Simulation summary

FeCo5Ge3 in P63/mcm, no. 193 by r²SCAN => formation energy per atom 0.01 eV atom⁻¹
Na4Ag2SnCl8 in I4/mmm, no. 139 by r2SCAN+rVV10 => formation energy per atom -1.54 eV atom⁻¹
Ca2ZnSn in Fm-3m by r²SCAN => formation energy per atom -0.55 eV atom⁻¹
Sn2NbO4 in P42/m, no. 84 by r²SCAN => formation energy per atom -1.97 eV atom⁻¹
Mg3Ni2 in P21/m by r²SCAN => formation energy per atom -0.04 eV atom⁻¹
KTe4 in P21/c by r2SCAN+rVV10 => formation energy per atom -0.37 eV atom⁻¹
Li12Mo5PoO24 in P1 by HSE06 => formation energy per atom -2.02 eV atom⁻¹
As23Te2S24Br23 in P1, no. 1 by HSE06+D3 => formation energy per atom -0.27 eV atom⁻¹
LiGa4As3Se2 in I-4m2 by r2SCAN+rVV10 => formation energy per atom -0.67 eV atom⁻¹
MoPt3 in C2/m by PBEsol => formation energy per atom -0.33 eV atom⁻¹
Mg2NiO3 in P63/mmc by r2SCAN+U => formation energy per atom -2.39 eV atom⁻¹
CuGa2Al(NH3)Se5 in Pmn21, no. 31 by rev-vdW-DF2 => formation energy per atom -0.50 eV atom⁻¹
CaCu3Al2Ta2O12 in Pn-3 by r²SCAN => formation energy per atom -2.50 eV atom⁻¹
Mn2AlSiAs4 in I-4, no. 82 by r²SCAN => formation energy per atom -0.29 eV atom⁻¹
Cu2Se in Pnma, no. 62, spin-unpolarized by r²SCAN => formation energy per atom -0.10 eV atom⁻¹; vs expt.: Cu2Se (P21/c): formation enthalpy -65.7 kJ/mol, or -0.227 eV/atom (powder, 298.15 K, EMF)
KTa8B2Te8 in Cm, no. 8 by r²SCAN => formation energy per atom -0.61 eV atom⁻¹